Calculated properties

Within PET-MAD-S 1.6 (machine-learned potential), MgZrZn [#129] (remark: doubtful: it relaxed to a cell whose proportions differ from the given one's by over 8%) is found to have an atomic volume of 19.7 Å3/atom.

TaSn3S8 [P-3m1] was studied in r2SCAN+D3(BJ), where its DOS within ~0.4 eV of EF equals 0.172 states/eV per atom.

HfPdFeGa [#119] (shear strain of +1.2% between the [001] and [110] directions) was studied in MGGAC, where its theoretical band gap equals 0.00 eV.

Within rev-vdW-DF2, MgCuO2 [#67] is found to have a theoretical band gap of 0.00 eV.

Hf2Ti2MoIr3 [#119] (-0.5% equibiaxial strain in (001)) was studied in DFT-r2SCAN (remark: doubtful: the average over energy may be far from the value at the Fermi level itself, and can even change the other way), where its DOS within ~0.2 eV of EF equals 0.458 states/eV per atom.

Within PET-OMat-S (machine-learned potential), TaRuCo2 [I4/mmm] (-0.8% biaxial strain in the (001) plane) is found to have an elastic strain energy of 2.114 meV atom⁻¹ and an average of the two in-plane principal stresses (tension taken as positive) of -3.286 GPa.

Within DFT-PBEsol, Ti5Co4Ag [#123] (uniaxial strain ∥ [110]: +1%) is found to have a spin polarization near the Fermi level of 11.00 % and a uniaxial stress (tension positive) of 1.300 GPa.

Within PET-MAD-S 1.6 (machine-learned potential), Mg3Zn4Se7 [#160] is found to have a VRH shear modulus G of 23.16 GPa, a VRH-averaged elastic modulus E of 60.75 GPa, an elastic stiffness constant C11 of 91.26 GPa, an elastic stiffness constant C12 of 36.94 GPa, an elastic stiffness constant C13 of 31.50 GPa and an elastic stiffness constant C33 of 101.5 GPa.

Ti3NbFe [#12] (at p = 6 GPa) was studied in OFR2, where its DOS within ~0.2 eV of EF equals 0.983 states/eV per atom.

Within r2SCAN-L, C38H52N2S2 [#2] is found to have a theoretical band gap of 1.91 eV.

Pd5Sn [#59] was studied in OFR2, where its ΔEf equals -0.35 eV per atom.

Sr3Cd4Si2 [#12] was studied in SG4, where its theoretical band gap equals 0.00 eV.

In2AlGaSe4 [#1] was studied in DFT-PBEsol, where its CBM effective mass equals 0.18 mₑ.

Within DFT-HSE06, BaBiSe2F [P4/nmm] (+0.5% uniaxial strain along [110]) is found to have a theoretical min. direct gap of 1.104 eV, an elastic strain energy of 0.158 meV atom⁻¹ and a uniaxial stress (tension positive) of 0.422 GPa.

Li3CrO3H3 [#146] (lattice fixed to that of Li3MoO3H3) was studied in DFT-PBEsol (remark: doubtful), where its CBM effective mass equals 5.65 mₑ.

Within DFT-HSE06, V7Rh [I4/mmm] is found to have a DOS within ~0.2 eV of EF of 0.625 states/eV per atom.

Within PET-OMat-S (machine-learned potential), HfCo2P2 [#164] (remark: without LO-TO splitting) is found to have a highest phonon wavenumber at q = 0 (without LO–TO splitting) of 407 cm⁻¹.

Within DFT-PBEsol, FeRhNi4 [#38] is found to have a net magnetization of 1.03 μB per atom.

Ta2Mn3Al [#65] (lattice fixed to that of V2Mn3Al) was studied in DFT-PBEsol, where its DOS within ~0.2 eV of EF equals 0.859 states/eV per atom, its spin polarization near the Fermi level equals -41.83 % and its largest single-site spin moment (m_max) equals 0.532 μB.

nickel monoxide (NiO) [#166] (+1.5% [1-100] uniaxial strain, lateral dimensions fixed) was studied in PET-OMat-S (machine-learned potential), where its elastic strain energy equals 1.903 meV atom⁻¹ and its uniaxial stress (tension positive) equals 4.348 GPa.

Within r2SCAN+SOC, WGaBr6 [#216] is found to have an atomic volume of 33.5 Å3/atom.

Within DFT-HSE06, baddeleyite titania is found to have a theoretical band gap of 3.71 eV. When TiO2 (phase not stated) is measured, the band gap is 3.03 eV (0 K, direct).

Within DD-RSH-CAM, C40H42 [P-1] is found to have a theoretical band gap of 3.13 eV. Measurements on C40H42 (P-1) find an optical gap of 2.47 eV (film, optical absorption onset).

Within DFT-PBEsol, Cd3BeS2Te2 [#6] (-0.75% equibiaxial strain in (001)) is found to have a hole effective mass mh* harmonically averaged over directions of 0.225 mₑ, an elastic strain energy of 1.026 meV atom⁻¹ and an average of the two in-plane principal stresses (tension taken as positive) of -0.706 GPa.